First-principles data

alpha-Mg3Sb2
functional: PET-OMAD-S (machine-learned potential)
remark: without LO-TO splitting
top zone-centre optical mode: 243 cm⁻¹

monoclinic Al2 Cd1 Se2 Te2 (C2), C2 order with 67% unlike pairs
functional: PBEsol
unit cell dimension a: 8.311 Å
cell parameter along the b axis: 11.14 Å
cell length c: 5.939 Å
calculated density: 4.812 g/cm³
average nearest-neighbor distance ⟨dNN⟩: 2.513 Å

orthorhombic In1 S2 Sb1 Te1 (Imm2)
functional: r2SCAN+SOC
remark: doubtful: it includes the strain energy of another functional's geometry
enthalpy of formation: -0.23 eV/atom

cubic C1 Cr6 Cu2 N1 (Fm-3m)
functional: PBE
computed electronic band gap: 0.00 eV

orthorhombic As1 Ta1 Te4 (Cmmm), at 2 GPa
functional: PBE
remark: doubtful
DOS near EF (about ±0.2 eV): 0.379 states/eV per atom

B2 RuAl (Pm-3m)
functional: LDA
DOS near EF (about ±0.2 eV): 0.772 states/eV per atom
mean Fermi speed: 5.704 10⁵ m/s

BeLa2Sb2Te (P-6m2), at 3 GPa
functional: r2SCAN
directionally averaged hole effective mass (harmonic mean): 0.440 m0

Ge4SSe3 (Pm)
functional: LDA
remark: doubtful: it includes the strain energy of another functional's geometry
enthalpy of formation: -0.24 eV/atom

CsCl-type MgPd, +1% uniaxial strain along [001]
functional: LAK
volume: 16.4 Å³ per atom
observed: unstrained MgPd (Pm-3m): volume 15.19 Å³/atom (diffraction)

trigonal N3 Sc2 Y1 (P-3m1)
functional: PBEsol
energy measured from that of the C2/m ordering with an unlike-pair fraction of 50%: -12.69 meV per atom

hexagonal Br2 Cl1 In3 (P-6m2)
functional: r2SCAN
remark: doubtful
conduction-band effective mass: 0.43 m0

monoclinic Li1 Mo2 O8 V1 (C2/c)
functional: r2SCAN
net magnetization: 0.17 Bohr magnetons per atom

Ga3AlN4 (Pm), at 4 GPa
functional: GFN1-xTB (tight binding)
volume: 12.3 Å³ per atom

trigonal ordered CdSe0.5Te0.5 (P3m1), +1.6% biaxial strain in the (0001) plane
functional: PET-OMat-S (machine-learned potential)
min. optical phonon freq. at Γ (imag. as negative): 32.92 cm⁻¹

monoclinic Co1 Cu1 Zr2 (Pm)
functional: PBE
DOS near EF (about ±0.2 eV): 0.888 states/eV per atom
mean Fermi speed: 2.327 10⁵ m/s

tetragonal Hf1 S4 Sn1 (I-4m2)
functional: PET-OMAD-S (machine-learned potential)
volume: 25.3 Å³ per atom

AuZn2Sn2 (Ccc2), +1.5% uniaxial strain along [010]
functional: PBE
remark: doubtful
energy difference ΔE with respect to the unstrained lattice: 0.641 meV per atom

monoclinic Mn1 Se2 Zn1 (Cm)
functional: LDA
enthalpy of formation: -0.49 eV/atom

trigonal Pb2 Se1 Sn1 Te2 (P-3m1)
functional: PBE
remark: without LO-TO splitting
top zone-centre optical mode: 132 cm⁻¹

GeSi4 (Cm), -0.5% biaxial strain in the (100) plane
functional: PBE
distance from germanium to the furthest atom in its first coordination sphere: 2.429 Å
out-of-plane strain normal to (100): 0.252 %

tetragonal Mo1 O6 Te1 (P4mm)
functional: PBEsol
ε∞ (isotropic average): 5.775
mean long-wavelength refractive index: 2.403

orthorhombic Al1 Ba4 Fe1 Nb2 O12 (Amm2)
functional: PBEsol+U
net magnetization: 0.25 Bohr magnetons per atom

trigonal S2 Se2 Ti1 W1 (P3m1)
functional: rev-vdW-DF2
enthalpy of formation: -0.89 eV/atom

monoclinic Ge1 N4 Si2 (P2_1/m), -0.5% uniaxial strain along [001]
functional: PBE
volume: 11.3 Å³ per atom

hexagonal Al1 B1 N2 (P-6m2)
functional: HSEsol
computed electronic band gap: 3.61 eV

half-Heusler ErNiSb (F-43m), -2.25% biaxial strain in the (001) plane
functional: r2SCAN
net magnetization: 1.00 Bohr magnetons per atom

monoclinic ordered W0.5Mo0.5Te2 (Cm), at 2 GPa
functional: GLLB-SC
computed Eg^dir: 1.240 eV

zinc blende GaN, at 4.5 GPa
functional: GW (G0W0 from LDA)
computed electronic band gap: 2.96 eV
observed: GaN (zincblende, F-43m) at ambient pressure: band gap 3.23 eV (298 K)

orthorhombic ordered NiP0.5As0.5 (Amm2), Amm2 order with 61% unlike pairs
functional: PBEsol
DOS near EF (about ±0.4 eV): 0.529 states/eV per atom
energy measured from that of the Amm2 ordering with an unlike-pair fraction of 39%: 17.86 meV per atom

orthorhombic Bi1 Nb1 O6 Sr2 (Pmm2)
functional: HSE06@PBE
computed electronic band gap: 2.80 eV

Ge1 S4 Sb2, ultrathin sheet
functional: PBEsol
remark: doubtful: the gap is so narrow that the bands may be crossed or inverted
computed Eg^dir: 0.375 eV

B2 AuMg (Pm-3m), +2.4% uniaxial strain along [001]
functional: revPBE+D3(BJ)
volume: 16.7 Å³ per atom
observed: unstrained AuMg (Pm-3m): volume 17.31 Å³/atom (diffraction)